Computed values

crystal  space group  system  expt.  method  remark  result
cadmium strontium bromide Cd₂SrBr₆  #189  -  -  DFT-r2SCAN  -  density ρ 5.219 g/cm³; mean nearest-neighbor separation 2.831 angstrom; unit-cell edge length a 7.465 angstrom; length of lattice vector c 5.221 angstrom; mean Cd-site bond distance (CN = 9) 3.209 angstrom
strontium zinc oxide  #166  -  -  r2SCAN+D4  -  directional harmonic mean hole mass ⟨1/m_h*⟩⁻¹ 1.374 mₑ
cesium hexafluoroosmate(V)  #148  -1.5% uniaxial strain along [1-100]  -  r2SCAN0  -  magnetic moment per atom 0.38 μB/atom
silicon dioxide  #14  -2.4% biaxial strain in the (001) plane  unstrained SiO2 (rutile (stishovite), P42/mnm): highest zone-centre phonon = 967 cm⁻¹ (Raman scattering)  DFT-PBEsol  without LO-TO splitting  maximum zone-center phonon frequency (no LO-TO splitting) 1189 1/cm
Nb-Ru-Ir compound Nb₂Ru₅Ir  #38  -  -  DFT-r2SCAN  -  electronic density of states near the Fermi level (within about 0.2 eV) 1.234 states/eV per atom
PbLi₂GeSe₂S₂  #42  -  -  DFT-PBEsol  without LO-TO splitting  maximum zone-center phonon frequency (no LO-TO splitting) 378 1/cm
ordered LaAlSe₁.₅S₀.₅  #6  -  -  DFT (LDA)  doubtful: it includes the strain energy of another functional's geometry  excess enthalpy over a mechanical mixture of P21/m LaAlSe₂ and P21/m LaAlS₂ 11.43 meV/atom
Cu-Zn compound Cu₂Zn₃  #164  -  -  DFT-r2SCAN  -  electronic density of states near the Fermi level (within about 0.2 eV) 0.338 states/eV per atom; isotropically averaged Drude plasma energy 8.504 eV; ħω_p,ab 8.639 eV; bare c-axis plasma frequency ω_p,c 8.227 eV; product of resistivity and electron mean free path, averaged over directions 7.572 10⁻¹⁶ Ω m²; product of resistivity and electron mean free path in the ab plane 7.556 10⁻¹⁶ Ω m²